Calculated properties

| compound | space group | case | method | remark | result | lab value |
|---|---|---|---|---|---|---|
| GePtO4 | I41md | - | r²SCAN | - | hole mass (harmonic mean over directions) 1.836 m_e | - |
| rhombohedral BiAuS2 | R-3m, #166 | +0.75% equibiaxial strain in (0001) | WC | - | calculated smallest direct gap 1.433 eV | - |
| Ca2PdPtH8 | C2/m | - | r²SCAN | - | formation energy -0.48 eV/atom | - |
| A15 Fe | Pm-3n | +2.4% biaxial strain in the (001) plane, other dimensions held | MEAM (force field) | without LO-TO splitting | highest zone-center phonon 371 cm-1 | - |
| zinc blende boron monoarsenide | - | -0.8% uniaxial deformation along [110] | PET-OMat-S (machine-learned potential) | without LO-TO splitting | highest zone-center phonon 693 cm-1 | unstrained BAs (zinc blende, F-43m): highest zone-centre phonon 697.7 cm⁻¹ (single crystal, Raman spectroscopy) |
| SrRu2O6 | P-31m | -3% biaxial strain in the (0001) plane | HSE | - | calculated smallest direct gap 0.420 eV; energy relative to the unstrained cell 20.76 meV/atom; mean in-plane stress, positive in tension -7.899 GPa | unstrained SrRu2O6 (P-31m): band gap 0.4 eV (single crystal, 10 K, Ru L3 RIXS) |
| NaAlSe2 | C2 | +1.2% uniaxial strain along [010] | MACE-MPA-0 (machine-learned potential) | - | energy relative to the unstrained cell 0.354 meV/atom; uniaxial stress, positive in tension 0.253 GPa | - |
| hexagonal AlKSi | P63/mmc, #194 | - | r²SCAN | - | electron effective mass 0.35 m_e | - |
| orthorhombic Al2TaTi | Cmmm, #65 | - | r²SCAN | - | bulk modulus 145 GPa | - |
| Al5SbAs4 | Immm | - | r²SCAN | - | lowest optical phonon at the zone centre (negative if imaginary) 49.09 cm⁻¹ | - |
| TiFeCoAl | F-43m | - | PET-OMAD-S (machine-learned potential) | without LO-TO splitting | highest zone-center phonon 356 cm-1 | - |
| BaBe2PAs | I4mm | - | GGA-PBEsol | - | formation energy -0.70 eV/atom | - |
| orthorhombic ZnMgY2Cs2Se6 | Amm2, #38 | - | PET-OMAD-S (machine-learned potential) | - | shear modulus (Hill average) 14.83 GPa; Young's modulus (Hill average) 37.03 GPa; highest zone-centre vibration of the computed cell 337.6 cm⁻¹; energy of mixing from CsYZnSe3 and CsYMgSe3 in the Cmcm structure 0.976 meV/atom; Poisson's ratio (Hill average) 0.249; longitudinal speed of sound in a polycrystal 3.079 km/s | - |
| Ba3Ti2S6 | I4/mmm | +0.5% biaxial strain in the (001) plane | MACE-MPA-0 (machine-learned potential) | - | volume 26.2 Å³/atom | - |
| GaSBr | C2/m | - | r2SCAN+D3(BJ) | - | volume 26.1 Å³/atom | - |
| monoclinic SnLi2GeSe2S2 | Cm, #8 | - | r²SCAN | doubtful: the cell and its end members may not have kept one structure | energy of mixing from Li2SnGeS4 and Li2SnGeSe4 in the Cm structure -0.948 meV/atom | - |
| Pt2AgSn | Fm-3m | - | r²SCAN | - | volume 16.9 Å³/atom | - |
| trigonal Y3AsS2 | P-3m1, #164 | - | HSE | - | volume 22.1 Å³/atom | - |
| monoclinic MgSrO4 | C2, #5 | - | GGA-PBEsol | - | bulk modulus 101 GPa | - |
| rhombohedral Zn3Mg2S3Te2 | R3m, #160 | -1% uniaxial deformation along [1-100] | HSE | - | calculated smallest direct gap 1.516 eV; energy relative to the unstrained cell 0.523 meV/atom; uniaxial stress, positive in tension -0.676 GPa | - |
| tetragonal Co2RuW | P4/mmm, #123 | - | r²SCAN | - | elastic constant C13 206.2 GPa; elastic constant C33 485.0 GPa; elastic constant C44 222.8 GPa; Poisson's ratio (Hill average) 0.262; longitudinal speed of sound in a polycrystal 6.339 km/s; transverse speed of sound in a polycrystal 3.600 km/s | - |
| tetragonal Au5PtY4Ca2 | I4/mmm, #139 | - | revTPSS | doubtful: it includes the strain energy of another functional's geometry | energy of mixing from CaY2Au3 and CaY2Pt3 in the P4/mmm structure -5.098 meV/atom | - |
| monoclinic Na6AsPS8 | Pm, #6 | - | r²SCAN | - | mean electronic relative permittivity 3.209; long-wavelength refractive index (mean over directions) 1.791 | - |
| rhombohedral SnSc2Te | R3m, #160 | - | r²SCAN | - | density 5.326 g/cm³; mean distance to the nearest neighbour 2.921 Å; lattice constant a 4.143 Å; lattice constant c 21.16 Å; mean distance from the Sn site to its 6 nearest neighbours 2.894 Å | - |